Computed values

Compound & Space group & System & Method & Result & measured \\
\hline
Bi$_2$OS$_2$ & P4/nmm & - & HSE06+D3(BJ) & calculated bandgap 1.4 eV & optical gap = 0.99 eV (from a Tauc plot that assumes a direct transition, at an unstated temperature, by diffuse reflectance, on a powder) \\
Al$_5$As$_4$In$_2$P$_3$ & R3m & uniaxial strain ∥ [0001]: -3% & PBEsol & mean atomic volume 23 A^3/atom & - \\